DFT results

SrGa4O7 (space group C2/c) (-0.75% uniaxial strain along [010]) was studied in r2SCAN (remark: without LO-TO splitting), where its top optical phonon equals 833 cm-1.
CsIF6 (cesium hexafluoroiodate(V)) (space group R-3, rhombohedral) was studied in PBEsol (remark: without LO-TO splitting), where its top optical phonon equals 557 cm-1.
Zr2CrAu (space group Fm-3m, cubic) (constrained to the Zr2MoAu lattice) was studied in PET-OMat-S (machine-learned potential) (remark: without LO-TO splitting), where its top optical phonon equals 167 cm-1.
Within r2SCAN, NaLiH4O2BrI (space group Pm, monoclinic) (at 8 GPa) (remark: without LO-TO splitting) is found to have a top optical phonon of 3511 cm-1.
Within r2SCAN, HfSe (space group P-6m2) (remark: without LO-TO splitting) is found to have a top optical phonon of 216 cm-1.
Within PBEsol, PbCd2SeTe2 (space group Cm) (+1.5% uniaxial strain along [010], other dimensions held) (remark: without LO-TO splitting) is found to have a top optical phonon of 176 cm-1.
Within PET-MAD-S 1.6 (machine-learned potential), NaRbKAs (space group F-43m, cubic) (remark: without LO-TO splitting) is found to have a top optical phonon of 127 cm-1.
MgAg2GeS4 (space group P-42m, tetragonal) was studied in PET-OMAD-S (machine-learned potential) (remark: without LO-TO splitting), where its top optical phonon equals 352 cm-1.
Within HSE06, CuSnBi (space group P63mc, hexagonal) (at 2 GPa) (remark: doubtful: it relaxed to a cell whose proportions differ from the given one's by over 8%; without LO-TO splitting) is found to have a top optical phonon of 158 cm-1.
AgInTe2 (space group I-42d) (+0.75% uniaxial strain along [110]) was studied in PBEsol (remark: without LO-TO splitting), where its top optical phonon equals 164 cm-1. In experiments on unstrained AgInTe2 (I-42d), the highest zone-centre phonon is 168 cm⁻¹ (far-infrared reflectivity).
Within PET-OMat-S (machine-learned potential), Mg2CdZnO4 (space group P-4m2, tetragonal) (remark: without LO-TO splitting) is found to have a top optical phonon of 595 cm-1.
In4NSbPAs (space group Cm, monoclinic) was studied in PBEsol (remark: without LO-TO splitting), where its top optical phonon equals 489 cm-1.